Simulation summary

formula	space group	case	method	result	experiment
TlZr	P4/mmm, No. 123	-	GGA-PBEsol	ρph(300 K) along the most conductive axis 11.63 μΩ-cm; ratio of the largest to the smallest principal resistivity 2.61; phonon-limited electrical resistivity at 77 K from the Ziman formula 2.64 μΩ-cm; relative temperature coefficient of the electron-phonon resistivity, d(ln ρ)/dT, at 300 K 0.352 % per K; Drude relaxation time at 300 K 11.6 fs; PBEsol plasma energy 5.37 eV	-
CeCl2F6	P-1	-	r2SCAN+rVV10	V/N 15.6 Å³/atom	-
MgCuLiTe2	P3m1, No. 156	-	r2SCAN+rVV10	E_form -0.71 eV/atom	-
ZrNbI4	Cm	wavelength: 633, thickness: 10	PBE+D3, for the best-conducting or the mean polarisation	first plasmon energy Ep (best-conducting or mean polarisation) 0.69 eV; photon energy for an interband contribution of 1 to the imaginary permittivity (light polarized along the best-conducting direction or polarization-averaged) 0.84 eV	-
KRhO2	P63/mmc	-	r²SCAN	V/N 12.6 Å³/atom	-
GeS	C2/m, No. 12	-	HSE	theoretical lowest direct bandgap 2.04 eV	GeS (Pnma): smallest direct gap 1.6 eV (single crystal, room-temperature absorption)
TaMg2N3	Immm, No. 71	-	HSE	theoretical bandgap 1.28 eV	-
Cu2BaLiSb2	P-3m1, No. 164	-	r²SCAN	density ρ 6.22 g/cm^3; E_hull (compound itself excluded from the hull) 34 meV per atom; cohesive energy Ec 3.34 eV/atom; Fermi-level density of states 0.39 per eV per atom	-